{"formula": "TlGeI3", "sg": "R3m, #160", "case": "under uniaxial strain of +0.8% in the [0001] direction", "xc": "CHGNet 0.3.0 (machine-learned potential)", "V/N [Å³ per atom]": 57.0}
{"formula": "beta-tin Ge", "sg": "I4_1/amd, #141", "xc": "rSCAN", "near-Fermi-level density of states (DOS, window half-width ≈ 0.2 eV) [states/eV per atom]": 0.368, "average Fermi velocity [10⁵ m/s]": 14.25}
{"formula": "Ga3Al3N4Sb2", "sg": "P3m1, #156", "xc": "rev-vdW-DF2", "lattice constant a [Å]": 3.136, "cell length c [Å]": 22.15, "mass per unit volume [g/cm³]": 5.189, "average distance from each atom to its closest neighbor [Å]": 2.155, "shortest Sb–neighbor distance in the first coordination shell [Å]": 2.763, "longest center-to-vertex distance in the Sb coordination polyhedron [Å]": 3.449}
{"formula": "Cu2InGaO4", "sg": "C2/m, #12", "case": "at a pressure of 5 GPa", "xc": "AM05", "conduction-band effective mass [m_e]": 0.47}
{"formula": "SnSiO4", "sg": "Cmmm, #65", "xc": "PBEsol0", "calculated E_g (direct) [eV]": 4.759}
{"formula": "Mg3Tm3Cr8", "sg": "Immm, #71", "xc": "PBE", "V/N [Å³ per atom]": 18.6}
{"formula": "bixbyite In2O3", "sg": "Ia-3, #206", "case": "(001) plane strained biaxially by -3%", "xc": "PET-OMAD-S (machine-learned potential)", "energy relative to the unstrained structure [meV atom⁻¹]": 17.93, "average in-plane stress (tensile positive) [GPa]": -7.511}
{"formula": "Ga4Se3S", "sg": "P3m1, #156", "case": "(0001) plane strained biaxially by -1%", "xc": "PBE+D3(BJ)", "calculated E_g (direct) [eV]": 1.143}
{"formula": "GeSi3C4", "sg": "P3m1, #156", "xc": "HSEsol", "calculated E_g (direct) [eV]": 4.266}
{"formula": "Cu2GaBS4", "sg": "I-4, #82", "xc": "vdW-DF-cx", "calculated band gap E_g [eV]": 1.78}
{"formula": "In4GaAs5", "sg": "R3m", "xc": "PET-MAD-S 1.6 (machine-learned potential)", "remark": "without LO-TO splitting", "highest Γ-point phonon frequency [1/cm]": 253, "measured": "In0.8Ga0.2As (alloy, F-43m): highest zone-centre phonon = 250 cm⁻¹ (far-infrared reflectivity)"}
{"formula": "ZrO2", "sg": "P42/nmc", "xc": "LDA", "V/N [Å³ per atom]": 10.8, "measured": "volume = 11.16 Å³/atom (diffraction)"}
{"formula": "TiTaRu2", "sg": "P4/mmm", "case": "-1% biaxial strain in the (110) plane", "xc": "AM05", "near-Fermi-level density of states (DOS, window half-width ≈ 0.2 eV) [states/eV per atom]": 0.767, "average Fermi velocity [10⁵ m/s]": 3.366, "energy relative to the unstrained structure [meV atom⁻¹]": 3.295, "average in-plane stress (tensile positive) [GPa]": -3.632}
{"formula": "CdZnSe2", "sg": "P3m1", "xc": "PBE+D3(BJ)", "V/N [Å³ per atom]": 25.8}
{"formula": "NbAl5", "sg": "P-3m1, #164", "xc": "PBEsol", "mass per unit volume [g/cm³]": 3.796, "average distance from each atom to its closest neighbor [Å]": 2.802, "Nb-site bond length averaged over the 12 nearest neighbours [Å]": 2.860}
{"formula": "Ta4CrC5", "sg": "R-3m, #166", "case": "(10-10) plane strained biaxially by -1.5%", "xc": "PBEsol", "lattice strain perpendicular to the (10-10) planes [%]": 1.009}
{"formula": "LuNiSn4", "sg": "Cmmm, #65", "xc": "PBE", "V/N [Å³ per atom]": 23.2}
{"formula": "RhCu2Al3", "sg": "Fmm2", "case": "at 10 GPa", "xc": "PBE", "near-Fermi-level density of states (DOS, window half-width ≈ 0.2 eV) [states/eV per atom]": 0.267}
{"formula": "calcite-type GaBO3", "sg": "R-3c, #167", "case": "(0001) plane strained biaxially by -1.2%", "xc": "r2SCAN", "conduction-band effective mass [m_e]": 0.59}
{"formula": "Ge2SiN4", "sg": "R3m, #160", "case": "(11-20) plane strained biaxially by +4.5%", "xc": "optB88-vdW", "calculated band gap E_g [eV]": 1.31}
{"formula": "SnZnTe2", "sg": "P4/mmm, #123", "xc": "LDA", "V/N [Å³ per atom]": 24.6}
{"formula": "GaAlP2", "sg": "R3m, #160", "xc": "PBE", "mass per unit volume [g/cm³]": 3.152, "average distance from each atom to its closest neighbor [Å]": 2.384, "lattice constant a [Å]": 3.895, "cell length c [Å]": 19.08, "Ga-site bond length averaged over the 4 nearest neighbours [Å]": 2.388}
{"formula": "WSO6", "sg": "P4/mmm, #123", "xc": "MACE-MPA-0 (machine-learned potential)", "bulk modulus K [GPa]": 214}
{"formula": "WMoS2Se2", "sg": "P-6m2, #187", "case": "(0001) plane strained biaxially by +0.5%", "xc": "PBE+D3(BJ)", "lattice constant a [Å]": 3.230, "cell length c [Å]": 12.40, "mass per unit volume [g/cm³]": 7.441, "average distance from each atom to its closest neighbor [Å]": 2.472, "shortest Se–neighbor distance in the first coordination shell [Å]": 2.526, "longest center-to-vertex distance in the Se coordination polyhedron [Å]": 2.526}